r2SCAN+rVV10 predicts that Ca3Ga2Bi4 (space group C2/c) has an atomic volume of 31.1 Å3/atom.
In experiments on Ca6Cu2Sn7 (C2/m), the volume is 26.78 Å³/atom (293 K, diffraction). r2SCAN meta-GGA gives Ca6Cu2Sn7 (space group C2/m) an atomic volume of 26.6 Å3/atom.
r2SCAN meta-GGA gives PtAgSb (space group F4̄3m) an atomic volume of 21.0 Å3/atom.
r2SCAN meta-GGA predicts that Y₆Ru₂In (space group Immm) has an atomic volume of 26.2 Å3/atom.